Computed values

crystal; space group; system; theory; remark; calculated band gap [eV]; measured
PtNi2; I41/amd; (001) surface, 22.0 Å film; GGA-PBEsol; -; 0.00; -
AgCl3Sn; R-3, No. 148; (0001) surface plane, 12.0 Å thick film; HSE12s; -; 4.05; -
α-PbO2-type O2Sn; Pbcn, No. 60; -; r²SCAN+D3(BJ)-ATM; -; 2.13; O2Sn (Pbcn): band gap = 3.74 eV (film, optical transmission)
rock-salt SnTe; -; -; HSEsol; doubtful: the gap is so narrow that the bands may be crossed or inverted; 0.14; band gap = 0.18 eV (NaCl type, at L)
Pt4S3Se7V; Cm, No. 8; -; HSE06+D3(BJ); -; 0.00; -
PtIrCu2Al6; Cm; -; HSE; -; 0.00; -
BaSrMg2Co2Ga4; P4/mmm; -; HSE; -; 0.00; -
K3Sb2; C2/c, No. 15; (110) surface plane, 19.3 Å thick film; r²SCAN; -; 0.00; -